DFT results

H3CO–Si–Si–NH2 surface dimer under −1% strain
functional: DFT-PBE
destabilisation due to strain and steric congestion: 0.16 eV per dimer
ionization potential (IP): 3.66 eV

Sr2CuO2Cl (R-3m, No. 166)
functional: r²SCAN+rVV10
mean atomic volume: 21 A^3/atom
measured: Sr2CuO2Cl (P3121): volume = 21.34 Å³/atom (diffraction)

16 µm thick 2H-Al2GaInN4 layer with a doping concentration of 2 × 10¹⁵ cm⁻³
functional: Band-to-band tunnelling model with HSE06 gap and PBE momentum matrix elements
log₁₀ tunnelling current density at breakdown: -6.96 A/cm²

LaIr3B2 (10-11) (P6/mmm, No. 191)
functional: PET-MAD (on structures that it relaxed, not DFT)
dissociative adsorption barrier of gas-phase N2 (MLIP, on MLIP-relaxed structures): 0.13 eV

LiSc2Po2Te2 (0001) (P-3m1, No. 164)
functional: r²SCAN+rVV10
work function: 6.0 eV

C defect in Al16Ga30B2N48 (−1.05% strain)
functional: our DFT code (r²SCAN, Freysoldt)
energy depth of the (+/−) defect level: 0.0139 eV
effective correlation energy U: 0.0582 eV

SrTbAl4 (R-3m, No. 166)
functional: DFT (r2SCAN)
density ρ: 4.54 g/cc
formation energy ΔEcp relative to the most competing phases: 18 meV per atom
density of states at the Fermi level: 0.41 per eV per atom

Ti2Cd2N (P-3m1)
functional: DFT (r2SCAN)
average surface energy γ_avg of the Wulff particle: 1.21 J m⁻²
proportion of the equilibrium particle surface occupied by the dominant facet type: 39 %
ECS flatness: 1.46
crystal elongation from the Wulff construction: 1
5 nm particle formation energy: -0.747 eV atom⁻¹

CaRu6P4 (P-6m2, No. 187)
functional: DFT (r2SCAN)
ΔEf: -0.7 eV atom⁻¹

half-Heusler ZrCoSb (F-43m)
functional: DFT (r2SCAN)
calculated min. direct gap: 1.96 eV

NaLuO2 (C2)
functional: DFT (r2SCAN)
mean atomic volume: 13 A^3/atom

LaNi3Zn2 (10-10) (P6/mmm, No. 191)
functional: PET-MAD
NH3 dissociation TS energy from a machine-learning potential on structures it optimized: -0.42 eV
E_ads(NH3, molecular) (MLIP energies and geometries): -0.77 eV
co-adsorption energy of neighbouring NH3 fragments from a machine-learning interatomic potential at its own optimised geometries: -2.42 eV

ZrGaP (P4/nmm, No. 129)
functional: r²SCAN+rVV10
density ρ: 6.04 g/cc
cohesive energy: 5.05 eV atom⁻¹
density of states at the Fermi level: 0.465 per eV per atom

Zr2Ir (310) (I4/mcm, No. 140)
functional: DFT-PBE
work function: 3.7 eV

Cu2Al2SeS3 (C2, No. 5)
functional: DD-r²SCANH with spin-orbit coupling
DD-r2SCANH minimum direct gap minus fundamental gap: 0.00 eV

LaScO3 (lanthanum scandate) (Imma, No. 74)
functional: DFT (r2SCAN)
K0: 163 GPa

Bi2Zr2S7 (R-3m)
functional: hybrid DFT (HSE06)
calculated band gap: 1.3 eV

ZnF2 (I-42d)
functional: DFT (r2SCAN)
ΔEf: -2.4 eV atom⁻¹
measured: ZnF2 (P42/mnm): formation enthalpy = -764.4 kJ/mol, or -2.641 eV/atom (298 K, fluorine bomb calorimetry)

MoC/2.1 nm HfO2/0.7 nm SiO2 (O-plane vacancies: 3, contact-plane vacancies: 4, 2nd plane: 3 N + 1 O)
functional: VASP (PBE)
gate voltage at threshold: 0.0878 V
log₁₀ of the gate dielectric leakage: -4.27 A/cm²
channel charge Qch/q: 9.10 10¹²/cm²
effective WF: 4.30 eV

K3Sb (P63/mmc), (10-11) surface
functional: r²SCAN+rVV10
specific surface energy: 0.3 J m⁻²

NiRuP (111) (F-43m, No. 216)
functional: RPBE
nitrogen adsorption energy calculated with the RPBE functional: 0.71 eV
oxygen adsorption energy calculated with the RPBE functional: 0.89 eV
RPBE adsorption energy of N relative to that of O: -0.18 eV

HgIn2S4 (mercury indium sulfide) (Fd-3m, No. 227)
functional: r²SCAN+rVV10
ΔEf: -0.7 eV atom⁻¹

hexagonal ditungsten trinitride
functional: DFT (r2SCAN)
mean atomic volume: 12 A^3/atom

CsPaO3 (110) (Pm-3m, No. 221)
functional: r²SCAN+rVV10
specific surface energy: 1.1 J m⁻²

ThNH (Pnma)
functional: hybrid DFT (HSE06)
calculated band gap: 3.3 eV

CsTa3Se6 (0001) (P-31m, No. 162)
functional: DFT-PBE
specific surface energy: 0.2 J m⁻²

Sr3AsN (Pm-3m), (211) surface
functional: r²SCAN+rVV10
specific surface energy: 0.9 J m⁻²

hexagonal lanthanum oxide (P-3m1, No. 164), face: (0 0 1)
functional: a learned potential, on slabs that it relaxed and DFT didn't
mean surface energy γ of the equilibrium morphology (slabs relaxed by ML force field, not by DFT): 0.99 J m⁻²
area fraction of the dominant facet family in the Wulff shape (MLIP-relaxed slabs, no DFT relaxation): 73 %
flatness of the equilibrium crystal shape from slabs relaxed with a machine-learning potential rather than DFT: 1.08
elongation of the Wulff construction from slabs optimized with a machine learning interatomic potential but not with DFT: 1
Wulff shape sphericity (MLIP-relaxed slabs, no DFT relaxation): 0.87
Wulff area fraction of {001} from slabs relaxed with a machine-learned potential and not with DFT: 16 %

LiScTe2 (P-3m1, No. 164)
functional: r²SCAN+rVV10
density ρ: 4.99 g/cc
cohesive energy: 4.11 eV atom⁻¹

NdPaN2Se (010) (Pnnm, No. 58)
functional: DFT (r2SCAN)
specific surface energy: 0.9 J m⁻²

La2GeCl2 (P-3m1)
functional: r²SCAN+rVV10
magnetization M: 0.0 μ_B/atom

SiMe2(tBu)(N(CC(F)(F)F)CC(F)(F)F), 350 °C
functional: our DFT code (PBE-D3)
TS energy on the oxide surface: 0.79 eV
surface reaction energy on oxide: -0.79 eV
log₁₀ S (selectivity for oxide): 5.29